DFT results

Calculations on the (100) VCo₃Ni₄ surface (I4/mmm, tetragonal) (film thickness 6.9 Å) with r2SCAN (remark: doubtful) yield a surface energy γ of 2.58 J/m^2.

With PBEsol, we obtain for the (100) O'3-sodium nickel oxide surface (C2/m, monoclinic) (film thickness 10.0 Å) a mean density of states in a window of roughly ±0.2 eV centred on EF of 0.241 states/eV per atom, a near-EF spin polarization of -49.13 % and a max. atomic spin moment ms of 0.690 μ_B.

With HSE06, we obtain for the (10-10) surface of KBiS2 (P-3m1) (7.0 Å film) a conduction band minimum below the vacuum level of 3.26 eV.

With HSE06, we obtain for a neutral O interstitial in Ti₃RuPd₄ (P4/mmm, tetragonal) (32-atom supercell) a mean density of states in a window of roughly ±0.4 eV centred on EF of 0.348 states/eV per atom.

Calculations on YTa₂Ge₂ (I4/mmm, tetragonal) with SOGGA yield a mean density of states in a window of roughly ±0.4 eV centred on EF of 0.326 states/eV per atom.

Calculations on fluorite-type PtGa₂ with PBEsol yield a mean atomic volume of 17.4 Å³/atom. Measurements on it find a volume of 17.21 Å³/atom (diffraction).

Calculations on BaMgAu2Ga (I-4m2) with PBEsol yield a second-order elastic constant C33 of 79.28 GPa, a second-order elastic constant C44 of 26.20 GPa, a Poisson's ratio from the Hill-averaged bulk and shear moduli of 0.364, a longitudinal sound speed in the polycrystalline material of 3.104 km/s, a polycrystalline shear wave velocity of 1.437 km/s and a Debye temperature ΘD from the average sound velocity of 168.7 K.

With r2SCAN+rVV10, we obtain for a sheet of SnGeSe2 (P21/m) (1 layer) an enthalpy of formation of -0.20 eV/atom.

Calculations on Ca₂Mg₄Zn (R-3m, rhombohedral) with PBEsol yield a mean atomic volume of 24.8 Å³/atom.

Calculations on RbCdInI5Br (P1) with r2SCAN yield a mean atomic volume of 44.1 Å³/atom.

Calculations on ZrSnS₄ (C2/c, monoclinic) with PET-OMat-S+D3(BJ) (machine-learned potential) (remark: without LO-TO splitting) yield a top zone-centre optical mode of 335 cm^-1.

With r2SCAN+SOC, we obtain for the (100) surface of Ta5Mo2 (I4/mmm) (8.1 Å film) (remark: doubtful: it includes the strain energy of another functional's geometry) a surface energy γ of 3.11 J/m^2.

With PBEsol, we obtain for a neutral Sn-on-Au antisite in AuSn₄Sb₃ (Pmn2₁, orthorhombic) (32-atom supercell) (remark: doubtful: a reported test of magnetic order or of stability may not show what is said of it) a mean density of states in a window of roughly ±0.4 eV centred on EF of 0.329 states/eV per atom.

With HSE06, we obtain for Nb₂Ru₃In (P4/mmm, tetragonal) a calculated bandgap energy of 0.00 eV.

With AM05, we obtain for P substituting for Se in ZnAl2Se4 (I41/amd) (1 in 32) (remark: doubtful: it includes the strain energy of another functional's geometry) a substitutional energy of 2.03 eV.

With PBEsol, we obtain for a neutral Cu-on-Sn antisite in Sr2Cu4SnGe3 (P-4m2) (40-atom cell, from the pure elements) an energy of formation of 0.69 eV.

Calculations on Ge substituting for C in YbNi2B2C (I4/mmm) (1 in 5) with PBEsol yield a mean density of states in a window of roughly ±0.4 eV centred on EF of 1.552 states/eV per atom.

With LDA, we obtain for a slab model of the (10-10) surface of Mg₂Ir₃Sb (ca. 8 Å thick, in the ordered crystal's own setting) a mean density of states in a window of roughly ±0.2 eV centred on EF of 0.673 states/eV per atom.

With HISS, we obtain for the (100) Si₂CSn surface (Fmm2, orthorhombic) (film thickness 5.5 Å) (remark: doubtful: it includes the strain energy of another functional's geometry) a surface energy γ of 1.26 J/m^2.

With r2SCAN, we obtain for a neutral missing Hf atom (site 1 of 2) in Hf₄SnC₂As (P-6m2, hexagonal) (32-atom host supercell, chemical potentials taken from the elemental phases) an energy of formation of 5.17 eV.

With r2SCAN, we obtain for the (11-20) surface of RbNaTlBi (R3m) (7.9 Å film) a surface energy γ of 0.26 J/m^2.

Calculations on neutral interstitial O in ordered Cd₀.₁₂₅Zn₀.₈₇₅O (P3m1, trigonal) (48-atom host supercell, chemical potentials taken from the elemental phases) with LDA (remark: doubtful: it includes the strain energy of another functional's geometry) yield an energy of formation of 0.69 eV.

Calculations on a neutral Cu-on-Rh antisite (11-fold site) in CuRh2Sn2 (Pmma) (30-atom cell, from the pure elements) with PBEsol yield an energy of formation of 0.91 eV.

With PBEsol, we obtain for the (101) Zr₂TiZn₃ surface (P4/mmm, tetragonal) (film thickness 6.1 Å) a mean density of states in a window of roughly ±0.2 eV centred on EF of 1.342 states/eV per atom.

Calculations on a substitutional Cd impurity at the In site (site 1 of 3) in In₃Ga₃As₂Sb₄ (P3m1, trigonal) (1 in every 9 substituted) with LDA (remark: doubtful: it includes the strain energy of another functional's geometry) yield a substitutional energy of 0.37 eV.

With HSEsol+SOC, we obtain for the (101) MgLa₂Co₂ surface (P4/mbm, tetragonal) (film thickness 8.7 Å) (remark: doubtful: it includes the strain energy of another functional's geometry) a surface energy γ of 0.65 J/m^2.

Calculations on the (110) SrY₃In₂ surface (Pmc2₁, orthorhombic) (film thickness 9.3 Å) with optPBE-vdW yield an E_vac − EF of 3.51 eV.

With HSE06, we obtain for Pd8SbSe2 (C2/m) a calculated bandgap energy of 0.00 eV.

Calculations on a neutral P-on-Ga antisite (site 1 of 2) in InGa₂P₃ (R3, rhombohedral) (24-atom supercell) with HSE06 yield a calculated largest spacing between adjacent energy levels near the Fermi level of 0.626 eV and a calculated occupied-unoccupied gap of 0.597 eV.

Calculations on HfZrNiGeSi (Cm, monoclinic) with r2SCAN yield an enthalpy of formation of -0.88 eV/atom.

With PBEsol, we obtain for a neutral In vacancy (site 4 of 6) in In6P5Sb (P3m1) (36-atom cell, from the pure elements) an energy of formation of 4.01 eV.

Calculations on the (100) surface of RbMgSb (P4/nmm) (17.0 Å film) with r2SCAN yield a calculated minimum direct energy gap of 1.395 eV.